When SnO2 (rutile, P42/mnm) is measured, the band gap is 3.7 eV. According to r²SCAN, stannic oxide [Ibam, orthorhombic] has a calculated electronic band gap of 2.1 eV.
In experiments on SiC (4H, P63mc), the band gap is 3.26 eV (indirect). According to GGA-PBEsol, rock-salt SiC [Fm-3m] has a calculated electronic band gap of 0.0 eV.
In experiments on unstrained CsF (Fm-3m), the band gap is 9.9 eV. At the HSE06@PBE level, rocksalt cesium fluoride [Fm-3m, cubic] (+2.25% isotropic strain within the (001) plane) shows a calculated electronic band gap of 7.2 eV.
Experiment gives unstrained SrO (Fm-3m) a band gap of 5.7 eV. According to Hartree-Fock, NaCl-type strontia (+0.75% [001] uniaxial strain) has a calculated electronic band gap of 12.8 eV.
At the mBJ level, the strontium gold phosphide SrAuP [P63/mmc, hexagonal] (at the lattice parameters of SrAuAs) shows a calculated electronic band gap of 0.0 eV.
According to HSE, MgCdS2 [R3m] (+1.5% biaxial strain in the (0001) plane) has a calculated electronic band gap of 2.9 eV.
At the DFT-LDA level, Ga3In3P4Sb2 [Cm, monoclinic] (+0.8% isotropic strain within the (001) plane) shows a calculated electronic band gap of 0.0 eV.
According to HSE, the silver zirconium fluoride Ag3ZrF7 [Cm, monoclinic] has a calculated electronic band gap of 3.6 eV.
According to HSE, intermetallic VWAl [I4mm, tetragonal] has a calculated electronic band gap of 0.0 eV.
According to HSE, the potassium lithium iridium hydride K2LiIrH6 [P-3m1, trigonal] has a calculated electronic band gap of 4.6 eV.
At the HSE level, Sc3Ru2Au [P4/mmm] shows a calculated electronic band gap of 0.0 eV.
In experiments on CuGaSSe (I-42d), the optical gap is 1.92 eV (absorption). At the GGA-PBEsol level, CuGaSSe [I212121, orthorhombic] shows a calculated electronic band gap of 0.5 eV.
At the HSE level, strontium aluminum niobate [I4/m, tetragonal] shows a calculated electronic band gap of 4.6 eV.
When unstrained Mo (Im-3m) is measured, the band gap is 0 eV (a metal, no gap). At the LDA (VWN) level, body-centered cubic molybdenum (under uniaxial strain of +1% in the [110] direction, other dimensions fixed) shows a calculated electronic band gap of 0.0 eV.
According to WC, Cd4SSe2Te [I-42m, tetragonal] has a calculated electronic band gap of 0.5 eV.
According to r²SCAN+rVV10, YPtNi [Imma] has a calculated electronic band gap of 0.0 eV.
At the DSH level, B2Ba3O12Sn3 [P-62m, hexagonal] shows a calculated electronic band gap of 5.9 eV.
At the BLYP level, FH3K2Mg [Immm, orthorhombic] (pressure: 4.5 GPa) shows a calculated electronic band gap of 4.0 eV.
According to DFT-LDA, Li4Rh4PbSi3 [I4mm] has a calculated electronic band gap of 0.0 eV.
At the revM11 level, the calcium bismuth tin oxide CaBi2SnO6 [R3, rhombohedral] (pressure: 6 GPa) shows a calculated electronic band gap of 9.3 eV.
According to HSE, the zinc hafnium oxide ZnHfO3 [R3c, rhombohedral] has a calculated electronic band gap of 5.3 eV.
According to GGA-PBEsol, the tantalum niobium nitride TaNb5N6 [P-6m2, hexagonal] has a calculated electronic band gap of 0.0 eV.
At the GGA-PBEsol level, stannite CdCu2SiTe4 (+1.5% isotropic strain within the (001) plane) shows a calculated electronic band gap of 0.3 eV.
At the HSE level, the zirconium lithium silicide ZrLiSi [P-6m2, hexagonal] shows a calculated electronic band gap of 0.0 eV.